According to DFT-HSE06, FeOCl [P2/c] (on the lattice of FeOBr) has a theoretical E_gap of 3.03 eV. When unstrained FeOCl (Pmmn) is measured, the band gap is 1.9 eV.

According to DFT-HSE06, wolframite-type MgWO4 [P2/c] (+1% biaxial strain in the (001) plane) has a theoretical E_gap of 4.87 eV. As measured, unstrained MgWO4 (wolframite, monoclinic, P2/c) has a band gap of 4.06 eV.